Calculated properties

Ru₂Ni₂Co (space group Immm, No. 71)
functional: r²SCAN
remark: without LO-TO splitting
highest zone-center phonon frequency: 248 cm-1

K₄CdAs₂ (space group R3̄m, No. 166), at 4 GPa
functional: LAK
volume: 33 Å³/atom
experiment: K4CdAs2 (R-3m) at ambient pressure: volume 38.42 Å³/atom (diffraction)

AgBO₂ (space group I4̄2d, No. 122)
functional: SCAN+rVV10
formation energy: -1.6 eV/atom

In3Al2N4As (space group R3m), -1% biaxial strain in the (10-10) plane
functional: r²SCAN
density of states within about 0.2 eV of the Fermi level: 0.049 states/eV per atom
energy relative to the unstrained cell: 2.258 meV/atom
mean in-plane stress, positive in tension: -2.286 GPa

RbBaSbCl₆ (space group P312, No. 149)
functional: HSE
remark: without LO-TO splitting
highest zone-center phonon frequency: 242 cm-1

HfSn2Te6 (space group R-3), at 2 GPa
functional: r2SCAN+D3(BJ)
lowest optical phonon at the zone centre (negative if imaginary): 42.47 cm⁻¹

PbCdSn₂Se₄ (space group Pmmm, No. 47), +3.38% shear strain between [100] and [010]
functional: r²SCAN
remark: without LO-TO splitting
highest zone-center phonon frequency: 149 cm-1

HfTaCN (space group Pmma, No. 51), on the lattice of HfZrCN
functional: SCAN
density of states within about 0.2 eV of the Fermi level: 0.270 states/eV per atom

MgZnO₂ (space group P4/mmm, No. 123), +3% uniaxial strain along [110]
functional: BEEF-vdW
volume: 10 Å³/atom

Cu₃TaS₃Te (space group R3m, No. 160)
functional: r²SCAN
lowest optical phonon at the zone centre (negative if imaginary): 79.47 cm⁻¹
mean lattice thermal conductivity at 300 K: 4.303 W/(m K)
lattice thermal conductivity across the c axis at 300 K: 4.208 W/(m K)
lattice thermal conductivity along the c axis at 300 K: 4.493 W/(m K)
mean lattice thermal conductivity at 300 K with a single isotope of each element: 4.357 W/(m K)

Mg₂La₂Cu₂Si₃Ge (space group C2, No. 5), on the lattice of Mg2La2Ag2Si3Ge
functional: GGA-PBEsol
remark: without LO-TO splitting
highest zone-center phonon frequency: 358 cm-1

CaLa₂Pd₃ (space group P4/mmm, No. 123)
functional: HSE
volume: 24 Å³/atom

Ga₂SeS (space group P1, No. 1)
functional: r2SCANh
calculated band gap: 2.2 eV

Ta₂SiC (space group P6₃/mmc, No. 194)
functional: r²SCAN
volume: 14 Å³/atom

BaAl4GeSi2 (space group P4/mmm)
functional: GGA-PBEsol
bulk modulus: 55 GPa

V2MoAu (space group P4/nmm)
functional: MACE-MPA-0 (machine-learned potential)
elastic constant C44: 44.04 GPa
Poisson's ratio (Hill average): 0.376
longitudinal speed of sound in a polycrystal: 5.064 km/s
transverse speed of sound in a polycrystal: 2.258 km/s
elastic Debye temperature: 306.7 K